Computed values

| formula | symmetry | system | method | remark | result | lab value |
|---|---|---|---|---|---|---|
| HgCdMg₂Te₄ | Cm, #8 | (001) plane strained biaxially by +1.5% | GGA-PBEsol | - | harmonic average of the effective mass of holes over crystal directions 0.228 mₑ; strain energy per atom 2.174 meV per atom; average in-plane stress (tensile positive) 0.697 GPa | - |
| BVSi₂ | R3m, #160 | 8 GPa | GGA-PBE | - | near-Fermi-level density of states (DOS, window half-width ≈ 0.2 eV) 0.442 states/eV per atom; Fermi velocity averaged over the Fermi surface 4.699 10⁵ m/s | - |
| SiGe | P6̄m2, #187 | - | GFN1-xTB (tight binding) | - | isotropic shear modulus μ (Hill approximation) 37.46 GPa; Young's modulus E in the Hill approximation 96.82 GPa; elastic modulus C11 133.7 GPa; elastic modulus C12 55.54 GPa; elastic modulus C13 42.08 GPa; elastic modulus C33 152.1 GPa | - |
| WMoP2Br2 | P-6m2 | at 2 GPa | r2SCAN+rVV10 | - | near-Fermi-level density of states (DOS, window half-width ≈ 0.2 eV) 0.941 states/eV per atom | - |
| Ti₂Hf₂C₃N | R3m, #160 | ε_[11̄00] = +1.6%, uniaxial | PET-OMAD-S (machine-learned potential) | - | strain energy per atom 3.407 meV per atom; applied uniaxial stress (σ > 0 for tension) 6.267 GPa | - |
| ZrSiSe | P4/nmm | - | GGA-PBEsol | - | elastic modulus C13 78.40 GPa; elastic modulus C44 88.94 GPa | - |
| HfZr2O6 | P-3m1 | - | GGA-PBEsol | - | average volume per atom 10.8 Å3/atom | - |
| antimony selenide (Sb₂Se₃) | Pnma, #62 | ε_[010] = +3%, uniaxial | PBE+D3 | - | average volume per atom 28.5 Å3/atom | unstrained Sb2Se3 (Pnma): volume 27.09 Å³/atom (diffraction) |
| GaAuTe₂ | R3̄m, #166 | - | GGA-PBE | - | near-Fermi-level density of states (DOS, window half-width ≈ 0.2 eV) 0.529 states/eV per atom; Fermi velocity averaged over the Fermi surface 8.131 10⁵ m/s | - |
| P-gold(I) bromide | - | ε_[100] = -4.5%, uniaxial | PBE+D4 | - | theoretical band-gap energy 1.45 eV | - |
| Nb₂CaBaO₆ | P4/mmm, #123 | 10 GPa | SevenNet-l3i5 (machine-learned potential) | - | average volume per atom 13.1 Å3/atom | - |
| β-quartz GeO2 | P6222 | - | SCAN | doubtful | harmonic average of the effective mass of holes over crystal directions 3.409 mₑ | - |